Simulation summary

Compound, Symmetry, Case, Method, Remark, Result, observed
Li₄HF₃, "Pm-3m, #221", -, DFT-r2SCAN, -, volume 7.9 Å³/atom, -
chalcopyrite AgGaS2, I-42d, +1.2% biaxial strain in the (100) plane, DFT-r2SCAN, -, "hole mass (harmonic mean over directions) 0.525 m_e; median energy of the optical transitions 6.056 eV; energy relative to the unstrained cell 1.171 meV/atom; mean in-plane stress, positive in tension 0.775 GPa", -
gamma-CsPbI3, Pnma, +1.5% biaxial strain in the (001) plane, DFT-HSE06, -, volume 48.4 Å³/atom, "unstrained CsPbI3 (Pnma): volume 47.46 Å³/atom (295 K, diffraction)"
Hf4InGaN2, P-6m2, -, MS1, doubtful: it includes the strain energy of another functional's geometry, formation energy -1.11 eV/atom, -
Zr-Pt-Pd-Ga compound Zr₂PtPdGa₂, "P-6m2, #187", -, SevenNet-l3i5 (machine-learned potential), -, bulk modulus 134 GPa, -
Gd₂CN₂O₂, "P-3m1, #164", +0.75% equibiaxial strain in (0001), DFT-PBEsol, -, lattice constant a 3.781 Å; lattice constant c 8.115 Å; density 6.388 g/cm³; mean distance to the nearest neighbour 1.824 Å; shortest distance from C to its first shell of neighbours 1.234 Å; longest distance from C to its first shell of neighbours 1.234 Å, unstrained Gd2CN2O2 (P-3m1): a = 3.781 Å (powder X-ray diffraction)
titanium aluminum oxide Ti₆Al₂O, "P-3m1, #164", -, vdW-DF-cx, without LO-TO splitting, highest zone-center phonon frequency 490 cm-1, -
BaCuSO, "Pmmm, #47", uniaxial strain ∥ [001]: +0.75%, r²SCAN+D3(BJ)-ATM, -, volume 19.9 Å³/atom, -
HfNb2P, Cmcm, +4.5% biaxial strain in the (001) plane, DFT-r2SCAN, -, volume 18.4 Å³/atom, -
Ta-W-Cr compound TaW₄Cr₄, "I4/mmm, #139", 3 GPa, DFT-HSE06, -, volume 14.0 Å³/atom, -
Zn2HfZrN4, P2/m, -, PET-MAD-S 1.6 (machine-learned potential), -, lowest optical phonon at the zone centre (negative if imaginary) 55.63 cm⁻¹, -
Ta3WCN2, Imm2, -, PET-OMAD-S (machine-learned potential), -, shear modulus (Hill average) 149.1 GPa; Young's modulus (Hill average) 385.9 GPa; Poisson's ratio (Hill average) 0.294; longitudinal speed of sound in a polycrystal 5.692 km/s; transverse speed of sound in a polycrystal 3.075 km/s; elastic Debye temperature 452.2 K, -
VHfS₂Se₂, "P-3m1, #164", -, DFT-PBEsol, -, density of states within about 0.2 eV of the Fermi level 0.318 states/eV per atom; spin polarisation near the Fermi level 46.68 %; largest spin moment on one atom 1.053 μB, -
C, "C2/m, #12", uniaxial strain ∥ [100]: +0.5%, SCC-DFTB (tight binding), -, hole mass (harmonic mean over directions) 0.715 m_e, "unstrained C (diamond, Fd-3m): hole mass 0.75 m_e (298 K)"
Ru-Ir-Co compound Ru₃Ir₂Co₇, "P3m1, #156", -, DFT-r2SCAN, -, density 12.34 g/cm³; mean distance to the nearest neighbour 2.524 Å; lattice constant a 2.633 Å; lattice constant c 24.66 Å; mean distance from the Ir site to its 12 nearest neighbours 2.620 Å, -
strontium zirconium platinum antimonide Sr₂ZrPt₃Sb₄, "P-4m2, #115", +2.4% biaxial (001) strain at constant perpendicular cell length, LDA+SOC, -, "density of states within about 0.2 eV of the Fermi level 0.442 states/eV per atom; mean in-plane stress, positive in tension 4.425 GPa", -